First-principles data

At the r2SCAN level, zb-Al$_{0.75}$Sc$_{0.25}$N:Y with Y on 4.17% of cation sites (stress-free, one quasi-random Al34Sc12Y2N48 cell) (remark: not checked against measurements) shows a lattice constant a of 4.532 Å.
According to PBEsol, planar-constrained hexagonal h-ZnO with 75% of the cations replaced by Mg (stress-free, one quasi-random Mg36Zn12O48 cell) (remark: not checked against measurements) has a lattice constant a of 3.480 Å and a lattice constant c of 4.244 Å.
According to PBEsol, (Nb, N) co-substituted perovskite SrHfO$_{3}$ (1 Nb on Hf sites and 1 N on O sites per 8 formula units) (lowest arrangement found, stress-free, space group P1, pseudocubic axes a ≤ b ≤ c) (remark: not checked against measurements) has a lattice constant a of 4.052 Å, a lattice constant b of 4.059 Å, a lattice constant c of 4.088 Å, a volume per formula unit of 67.23 Å³, a mean bond angle at the anions that join octahedra of 157.2 degrees and a largest deviation of a cell angle from 90° of 0.3 degrees.
At the LDA level, Mg-Ti co-doped h-BN-like GaN (4.17% Mg, 4.17% Ti of cation sites), constrained to be planar (stress-free, one quasi-random Ga44Mg2Ti2N48 cell) (remark: not checked against measurements) shows a lattice constant a of 3.295 Å and a lattice constant c of 4.628 Å.
At the r2SCAN+rVV10 level, Mg-doped wurtzite ZnO with Mg on 66.7% of cation sites ((0001) film at -3% biaxial strain, one quasi-random Mg32Zn16O48 cell) (remark: not checked against measurements) shows a lattice constant a of 3.160 Å and a lattice constant c of 5.268 Å.
According to PBEsol, YAl [Pm-3m] has a lattice constant a of 3.564 Å. When it is measured, a = 3.754 Å (CsCl type, 298 K).
At the r2SCAN level, wurtzite Al$_{0.67}$Sc$_{0.33}$N with substitutional Zn on 18.8% of cations, charge-compensated by N vacancies on 6.25% of the N sublattice (stress-free, one quasi-random Al23Sc16Zn9N45 cell) (remark: not checked against measurements) shows a lattice constant a of 3.338 Å and a lattice constant c of 4.988 Å.
At the PBEsol level, wurtzite-structure GaN containing 25 at.% strontium and 25 at.% hafnium relative to total cations (stress-free, one quasi-random Ga24Sr12Hf12N48 cell) (remark: not checked against measurements) shows a lattice constant a of 3.487 Å and a lattice constant c of 5.403 Å.
According to r2SCAN+rVV10, TiO$_{2}$ in the rutile structure with Ti partially replaced by Ga and W (2 and 1, respectively, in 8 formula units) (lowest arrangement found, stress-free, space group C2, the ideal rutile cell's axes a ≤ b) (remark: not checked against measurements) has a lattice constant a of 4.590 Å, a lattice constant b of 4.590 Å, a lattice constant c of 2.961 Å, a volume per formula unit of 31.19 Å³ and a largest deviation of a cell angle from 90° of 1.1 degrees.
At the PBEsol level, polar orthorhombic ZrO$_{2}$ (space group 29) with a cation-site Ge fraction of 3.12% (stress-free, one quasi-random Zr31GeO64 cell) (remark: not checked against measurements) shows a lattice constant a of 5.266 Å, a lattice constant b of 5.042 Å and a lattice constant c of 5.065 Å.
At the r2SCAN level, planar-constrained hexagonal h-GaN with 25% of the cations replaced by B (stress-free, one quasi-random Ga36B12N48 cell) (remark: not checked against measurements) shows a lattice constant a of 3.056 Å and a lattice constant c of 5.336 Å.
At the r2SCAN level, wurtzite Al0.67Sc0.33N with As on 2.08% of the anion sites (stress-free, one quasi-random Al32Sc16N47As cell) (remark: not checked against measurements) shows a lattice constant a of 3.284 Å and a lattice constant c of 5.026 Å.
At the LDA level, o-Hf$_{0.5}$Zr$_{0.5}$O$_{2}$ (Pca2₁, polar) ((101) film at -1% biaxial strain, one quasi-random Hf16Zr16O64 cell) (remark: not checked against measurements) shows a lattice constant a of 5.197 Å, a lattice constant b of 4.947 Å and a lattice constant c of 5.009 Å.
At the PBEsol level, rutile TiO2 with 2 Y for Ti and 2 F for O in 8 formula units (lowest arrangement found, stress-free, space group P1, the ideal rutile cell's axes a ≤ b) (remark: not checked against measurements; the rutile cell is partly reconstructed) shows a lattice constant a of 5.020 Å, a lattice constant b of 5.043 Å, a lattice constant c of 2.961 Å, a volume per formula unit of 36.71 Å³ and a largest deviation of a cell angle from 90° of 11.6 degrees.
At the HSE06 level, wurtzite-structure AlN containing 8.33 at.% lithium and 8.33 at.% vanadium relative to total cations (stress-free, one quasi-random Al40Li4V4N48 cell) (remark: not checked against measurements; only r2SCAN+rVV10 found the lowest electronic state) shows a lattice constant a of 3.136 Å and a lattice constant c of 4.937 Å.
At the PBEsol level, wurtzite-structure AlN containing 12.5 at.% zinc and 12.5 at.% hafnium relative to total cations (stress-free, one quasi-random Al36Zn6Hf6N48 cell) (remark: not checked against measurements) shows a lattice constant a of 3.199 Å and a lattice constant c of 5.019 Å.
At the PBEsol level, zb-GaN:Lu with Lu on 16.7% of cation sites (stress-free, one quasi-random Ga40Lu8N48 cell) (remark: not checked against measurements) shows a lattice constant a of 4.595 Å.
At the PBEsol level, NaTl-type LiZn shows a lattice constant a of 6.0564 Å. In experiments on it, a = 6.21 Å (NaTl type).
According to PBEsol, planar-constrained hexagonal h-AlN with 41.7% of the cations replaced by Gd (stress-free, one quasi-random Al28Gd20N48 cell) (remark: not checked against measurements) has a lattice constant a of 3.611 Å and a lattice constant c of 4.681 Å.
According to r2SCAN+rVV10, zinc blende Zn0.67Mg0.33O with uncompensated vacancies on 6.25% of the O sites (stress-free, one quasi-random Zn32Mg16O45 cell) (remark: not checked against measurements) has a lattice constant a of 4.499 Å.
At the r2SCAN+rVV10 level, bulk bcc V (stress-free) (remark: not checked against measurements) shows a lattice constant a of 2.979 Å.
At the PBEsol level, wurtzite Al$_{0.75}$Sc$_{0.25}$N:Si with 6.25% cation-site substitution and 2.08% of cation sites vacant for charge compensation ((0001) film at +2% biaxial strain, one quasi-random Al32Sc12Si3N48 cell) (remark: not checked against measurements) shows a lattice constant a of 3.283 Å and a lattice constant c of 4.868 Å.
According to LDA, planar-constrained hexagonal h-Al$_{0.75}$Sc$_{0.25}$N with 8.33% of the cations replaced by La (stress-free, one quasi-random Al32Sc12La4N48 cell) (remark: not checked against measurements) has a lattice constant a of 3.469 Å and a lattice constant c of 4.308 Å.
At the r2SCAN level, LuPt2B [P6222] shows a lattice constant a of 5.246 Å and a lattice constant c of 7.936 Å.
According to r2SCAN, ZrNiSi [Pnma] (axes b < a < c) has a lattice constant a of 6.467 Å, a lattice constant b of 3.800 Å and a lattice constant c of 7.250 Å. Experimentally, it has a = 6.47, b = 3.815, c = 7.263 Å (quoted from experiment, on the paper's own axes).
At the r2SCAN level, BaNi$_{12}$B$_{6}$ [R$\bar{3}$m] shows a lattice constant a (hexagonal axes) of 9.625 Å and a lattice constant c (hexagonal axes) of 7.387 Å.
According to HSE06, w-AlN:B with B at 16.7% of cation sites, filling adjacent (0001) cation layers successively (stress-free, Al40B8N48 cell) (remark: not checked against measurements) has a lattice constant a of 3.079 Å and a lattice constant c of 4.813 Å.
According to LDA, wurtzite Al0.75Sc0.25N with Ge on 18.8% of the cation sites and compensating vacancies on 6.25% of the cation sites (stress-free, one quasi-random Al24Sc12Ge9N48 cell) (remark: not checked against measurements) has a lattice constant a of 3.234 Å and a lattice constant c of 4.915 Å.
At the r2SCAN level, rocksalt-structured Al$_{0.75}$Sc$_{0.25}$N with 4.17% of its cation sites taken by Ca and 4.17% by Zr (stress-free, one quasi-random Al32Sc12Zr2Ca2N48 cell) (remark: not checked against measurements) shows a lattice constant a of 4.242 Å.
According to LDA, Pca2₁ ZrO$_{2}$ with 6.25% La on cation sites, compensated by vacancies on 1.56% of O sites ((001) film at -2% biaxial strain, one quasi-random Zr30La2O63 cell) (remark: not checked against measurements) has a lattice constant a of 5.134 Å, a lattice constant b of 4.941 Å and a lattice constant c of 5.153 Å.
According to r2SCAN+rVV10, planar-constrained hexagonal h-Al$_{0.75}$Sc$_{0.25}$N with 8.33% of the cations replaced by Ga (clamped to the wurtzite phase's (0001) plane at +2% biaxial strain, one quasi-random Al32Sc12Ga4N48 cell) (remark: not checked against measurements) has a lattice constant a of 3.288 Å and a lattice constant c of 4.416 Å.
At the PBEsol level, Pd2In3 [P-3m1] shows a lattice constant a of 4.5353 Å and a lattice constant c of 5.5045 Å. Experimentally, it has a = 4.52, c = 5.49 Å (D5_13).